Calculated properties

crystal, space group, system, method, remark, calculated lowest direct band-gap energy E_dir [eV], experiment
Sr₄SSe₃, No. 65, lattice parameters set to Ba₄SSe₃ values, WC, -, 2.140, -
SnGe3C6, I-4m2, -, DFT-HSE06, doubtful, 0.403, -
MoSnO4, P213, +3% biaxial strain in the (001) plane, DFT (LDA), -, 3.015, -
Al₂B₃N₅, No. 119, pressurized to 8 GPa, DFT-HSE06, -, 4.638, -
B₅N₄P, No. 82, +1.6% strain applied along the [001] axis, SOGGA11-X, -, 6.717, -
HgZn3S3Se, R3m, -, DFT-HSE06, -, 2.086, -
CsNbCl₆, No. 148, pressurized to 8 GPa, DD-PBE0+SOC, -, 3.785, -
wurtzite GaP, -, ε_biax = +0.5% in the (112̄0) plane, sX-LDA, -, 1.783, "GaP (P63mc): band gap = 2.19 eV (nanostructure, film, 10 K, photoluminescence excitation)"
alpha-cristobalite SiO₂, No. 92, ε_biax = -0.5% in the (001) plane, DFT-HSE06, -, 7.446, "unstrained SiO2 (P42/mnm): optical gap = 8.75 eV (single crystal, 290 K, optical absorption threshold)"
CsNaGe₂H₆, No. 6, -, BLYP, -, 2.406, -
Li₂SnGeSe₃S, No. 8, ε_biax = +0.8% in the (100) plane, DFT-HSE06, -, 2.321, -
LaAuOS, No. 67, -, evGW0@PBEsol, -, 1.554, -